rhombohedral F$_{3}$NO$_{4}$Sn$_{3}$ (R3, no. 146), at 2.5 GPa by rev-vdW-DF2 => theoretical bandgap energy 1.61 eV
tetragonal Al$_{2}$MoRu$_{3}$ (P4/mmm, no. 123), on the lattice of MoRu3Si2 by HSE06 => theoretical bandgap energy 0.00 eV
stannite CZGSe, -2.4% uniaxial strain along [100] by HSE06 => theoretical bandgap energy 0.85 eV; vs observed: unstrained Cu2ZnGeSe4 (phase not stated): band gap 1.63 eV (direct)
AgP2 (P21/c), +2% biaxial strain in the (100) plane by DSH => theoretical bandgap energy 1.34 eV
trigonal GeS$_{3}$Se$_{3}$Zr$_{2}$ (P3m1, no. 156), -0.75% biaxial strain in the (10-10) plane by HSE06 => theoretical bandgap energy 0.55 eV
tetragonal Ga$_{4}$InN$_{5}$ (I$\bar{4}$m2, no. 119) by HSE06 => theoretical bandgap energy 2.17 eV; vs observed: In0.20Ga0.80N (alloy, P63mc): band gap 2.4 eV (film, 298 K, n-type, corrected for Fermi energy using interpolated electron mass, resonant Raman scattering)
Zn5SnSi (P4/mmm), on the lattice of Pd5SnSi by HSE06 => theoretical bandgap energy 0.00 eV
cubic strontium fluoride (Fm$\bar{3}$m, no. 225), started as fluorite by HSE06 => theoretical bandgap energy 8.96 eV
AgTlTe (Cmcm) by optB86b-vdW => theoretical bandgap energy 0.34 eV
trigonal Be$_{3}$Se$_{5}$TeZn$_{3}$ (P3m1, no. 156) by AM05 => theoretical bandgap energy 0.91 eV
tetragonal GeIn$_{4}$S$_{3}$ (I4/mmm, no. 139), +2% uniaxial strain along [100] by PBEsol => theoretical bandgap energy 0.00 eV
orthorhombic Cd$_{2}$HgS$_{2}$Te (Imm2, no. 44), +1.5% biaxial strain in the (010) plane by B1WC => theoretical bandgap energy 0.89 eV
orthorhombic IrMo$_{2}$Rh (Cmmm, no. 65) by HSE06 => theoretical bandgap energy 0.00 eV
monoclinic sodium azide by DD-PBE0 => theoretical bandgap energy 7.41 eV
monoclinic S$_{2}$Se$_{4}$V$_{2}$Zr (C2/m, no. 12) by HSE06 => theoretical bandgap energy 0.00 eV
tetragonal Al$_{2}$N$_{3}$Sc (I$\bar{4}$m2, no. 119) by DD-RSH-CAM => theoretical bandgap energy 4.29 eV
MgHgZn2Te4 (P3m1) by HSE03 => theoretical bandgap energy 1.14 eV
cubic CoFe$_{2}$Ge (F$\bar{4}$3m, no. 216) by HSE06 => theoretical bandgap energy 0.00 eV
cubic Cu$_{7}$Pd (Fm$\bar{3}$m, no. 225) by HISS => theoretical bandgap energy 0.00 eV
tetragonal Cu$_{3}$GeS$_{4}$ (I$\bar{4}$2m, no. 121), on the lattice of Ag3GeS4 by HSE06 => theoretical bandgap energy 0.00 eV
wolframite-type ScNbO4 (P2/c) by LDA => theoretical bandgap energy 3.65 eV; vs observed: band gap 4.8 eV (monoclinic wolframite-type, powder, UV-vis diffuse reflectance)
tetragonal AlNi$_{7}$ (I4/mmm, no. 139) by r2SCAN => theoretical bandgap energy 0.00 eV
tetragonal HfMoNb$_{2}$ (P4/mmm, no. 123), +1.5% shear strain between [001] and [100] by r2SCAN => theoretical bandgap energy 0.00 eV
In2Sc3N5 (C2/m) by HSE06 => theoretical bandgap energy 2.30 eV
tetragonal AsBe$_{4}$Na$_{4}$P$_{3}$ (I4mm, no. 107), at 3 GPa by HSE06 => theoretical bandgap energy 2.19 eV
monoclinic ScAsO$_{4}$ (scandium arsenate) (P2$_{1}$/c, no. 14) by mTASK => theoretical bandgap energy 3.55 eV
triclinic Cs$_{2}$Na$_{2}$S$_{3}$SeZr (P1, no. 1) by HSE06 => theoretical bandgap energy 3.87 eV
Ta3WCo2 (Fmm2) by PBEsol+DMFT => theoretical bandgap energy 0.00 eV
Ga7As4Sb3 (R3m), at 4 GPa by HISS => theoretical bandgap energy 0.80 eV
orthorhombic AuNa$_{2}$O$_{2}$Rb (Pnnm, no. 58) by HSE06 => theoretical bandgap energy 3.48 eV
orthorhombic MoNi (Pmma, no. 51), on the lattice of MoPt by HSE06 => theoretical bandgap energy 0.00 eV
tetragonal As$_{2}$PbSn (I$\bar{4}$2d, no. 122), on the lattice of CdSnAs2 by HSE06 => theoretical bandgap energy 0.00 eV